First-principles data

C6H8Al2O4 (P-1, #2), uniaxial strain ε = +2% along [001] by PET-OMat-S+D3(BJ) (machine-learned potential) -> energy relative to the unstrained structure 0.138 meV/atom, axial stress under uniaxial loading (tensile positive) 0.258 GPa
chromium silicon tritelluride (CrSiTe3) (R-3, #148) by rev-vdW-DF2 -> magnetization M 0.60 Bohr magnetons per atom; vs measured: saturation moment per atom 0.56 μB (single crystal, 2 K, vibrating sample magnetometry)
Mo2S2SeTe (P3m1, #156), ε_biax = -2% in the (0001) plane by HSE03 -> computed min. direct gap 1.655 eV
CaLa2O4 (Fd-3m, #227), using the CaLu2O4 cell parameters by DFT-r2SCAN -> computed band-gap energy 4.04 eV
Zn3Y2O6 (R3m, #160) by DFT-HSE06 -> computed band-gap energy 3.09 eV
Ta4Ir5P5 (I-4, #82), pressure: 6 GPa by PBE0-1/3 -> computed min. direct gap 3.006 eV
ScGaMgO4 (R3m, #160) by DFT-r2SCAN -> computed band-gap energy 3.87 eV
C8H10N2Se6 (P1, #1) by r2SCAN+D3(BJ) -> computed band-gap energy 0.20 eV
CaZrPI (R3m, #160), using the SrZrPI cell parameters by DFT-r2SCAN -> Fermi velocity averaged over the Fermi surface 1.479 10⁵ m/s
Sr2Pd2Ag (C2/c) by HSE12 -> density of states N(E) averaged over approximately EF ± 0.2 eV 0.256 states/eV per atom
Cd3STe2 (P3m1) by PET-OMAD-S (machine-learned potential) -> elastic stiffness coefficient c44 11.99 GPa, Voigt-Reuss-Hill Poisson ratio ν_VRH 0.359, longitudinal sound speed in the polycrystalline material 3.347 km/s, S-wave velocity of the polycrystalline material 1.568 km/s, Debye characteristic temperature from elastic data 167.4 K
Ca2IrGaO6 (C2/m, #12) by BLYP -> magnetization M 0.18 Bohr magnetons per atom
HfTi7S8 (P-6m2) by GFN1-xTB (tight binding) -> density of states N(E) averaged over approximately EF ± 0.4 eV 2.698 states/eV per atom
La2HfRh4Ge3 (P-4m2, #115), ε_biax = +2% in the (100) plane by r2SCAN-L -> density of states N(E) averaged over approximately EF ± 0.2 eV 0.544 states/eV per atom
TiNb3Se8 (P-3m1, #164) by rev-vdW-DF2 -> power reflection coefficient at 589 nm 27.01 %, refractive index at a wavelength of 589 nm 2.319, k at 589 nm 1.301, refractive index at a wavelength of 193 nm 1.622, k at 193 nm 1.785
TiSTe (I2_12_12_1, #24) by DFT-HSE06 -> computed band-gap energy 1.00 eV
HfZrCu2Ga2 (P-6m2, #187), uniaxial strain ε = +0.5% along [0001] by DFT-HSE06 -> V/N 16.5 Å³ per atom
CrAl2Mo2C5 (R3m) by LAK -> magnetization M 0.12 Bohr magnetons per atom
W2Au10Zn3Pd (Amm2, #38), ε_biax = -0.5% in the (001) plane by DFT-r2SCAN -> density of states N(E) averaged over approximately EF ± 0.4 eV 0.442 states/eV per atom, energy relative to the unstrained structure 0.346 meV/atom, direction-averaged in-plane stress σip (positive for tension) -0.705 GPa
Sc2FeAl4Ge2 (I4/mmm, #139) by LAK -> density of states N(E) averaged over approximately EF ± 0.2 eV 0.401 states/eV per atom
Hf7In (Cmmm, #65), pressure: 3 GPa by DFT-r2SCAN -> V/N 21.4 Å³ per atom
ruthenium monosilicide (RuSi) (P6_3/mmc, #194) by rSCAN (remark: doubtful) -> Fermi velocity averaged over the Fermi surface 2.338 10⁵ m/s
CuAu-ordered copper indium disulfide (P-4m2, #115), ε_biax = -0.8% in the (001) plane by rMS-RPBEl -> computed min. direct gap 0.172 eV; vs measured: unstrained CuInS2 (chalcopyrite, I-42d): band gap 1.53 eV (300 K)
Sr4Li3AgTe4F4 (I-42m, #121), uniaxial strain ε = -2% along [110] by DFT-PBEsol -> energy relative to the unstrained structure 1.957 meV/atom, axial stress under uniaxial loading (tensile positive) -1.458 GPa
NaAgGa2Se4 (I-42m) by MACE-MPA-0 (machine-learned potential) -> arithmetic mean of the Voigt and Reuss shear moduli 12.09 GPa, E_VRH 32.90 GPa, elastic stiffness coefficient c11 47.35 GPa, elastic stiffness coefficient c12 34.44 GPa, elastic stiffness coefficient c13 31.86 GPa, elastic stiffness coefficient c33 66.44 GPa
VPt2S2Se4 (P3m1), no spin by DFT (LDA) (remark: doubtful: it includes the strain energy of another functional's geometry) -> energy relative to the solution obtained from ferromagnetic initial spins 105.7 meV per V atom
IrN (F-43m) by DFT-r2SCAN -> mass per unit volume 13.84 g/cm^3, mean nearest-neighbour (NN) spacing 2.003 Å, length of lattice vector a 4.626 Å, mean bond length between the Ir site and its 4 nearest neighbours 2.003 Å
InMnGaCl6 (P312, #149), ↑↓↑↓ spin stacking of (10-10) planes by vdW-DF-C09 -> max. atomic spin moment ms 4.437 Bohr magnetons
Ti3SiB (Cmcm), at 4 GPa by DFT-r2SCAN -> length of lattice vector a 3.336 Å, unit-cell parameter b 9.899 Å, unit-cell edge length c 8.366 Å, mass per unit volume 4.388 g/cm^3, mean nearest-neighbour (NN) spacing 2.260 Å, shortest B–neighbor distance in the first coordination shell 2.161 Å
Co2Ni2Cu3 (Imm2), at 8 GPa by PBEsol+DMFT -> max. long-lived d moment (PM state) 1.126 Bohr magnetons, max. d-shell μ_inst 1.658 Bohr magnetons, effective mass enhancement 2.691
Li2SiS2Se (Imm2, #44) by PET-OMAD-S (machine-learned potential) (remark: without LO-TO splitting) -> ω_max(Γ) 579 1/cm
InGa7Se7S (P3m1, #156) by DFT (LDA) -> computed band-gap energy 0.68 eV